DFT results

With DFT-PBE, we obtain for Pd5CdAs (space group P4/mmm) (-2.25% uniaxial strain along [001]) a lattice constant a of 4.083 Å, a lattice constant c of 6.928 Å, a density of 10.34 g/cm³, a mean distance to the nearest neighbour of 2.610 Å, a shortest distance from Pd to its first shell of neighbours of 2.509 Å and a longest distance from Pd to its first shell of neighbours of 2.887 Å. Measurements on unstrained Pd5CdAs (P4/mmm) find a = 3.976, c = 6.987 Å (powder XRD).

Calculations on VPtSe4 (space group No. 10) (at p = 1 GPa) with PBE+D3(BJ) yield a lattice constant a of 5.294 Å, a lattice constant b of 3.558 Å, a lattice constant c of 6.271 Å, a density of 7.900 g/cm³, a mean distance to the nearest neighbour of 2.500 Å and a mean distance from the V site to its 6 nearest neighbours of 2.503 Å.

With DFT-PBEsol, we obtain for MnFe2NiB2 (space group No. 42) a lattice constant a of 4.177 Å, a lattice constant b of 7.078 Å, a lattice constant c of 7.055 Å, a density of 7.864 g/cm³, a mean distance to the nearest neighbour of 2.121 Å and a shortest distance from Ni to its first shell of neighbours of 2.136 Å.

Calculations on NbWSe2Te2 (space group No. 156) (-2% (0001) biaxial strain) with PBE+D3(BJ) yield a lattice constant a of 3.381 Å, a lattice constant c of 13.20 Å, a density of 8.767 g/cm³, a mean distance to the nearest neighbour of 2.616 Å, a shortest distance from Nb to its first shell of neighbours of 2.565 Å and a longest distance from Nb to its first shell of neighbours of 2.768 Å.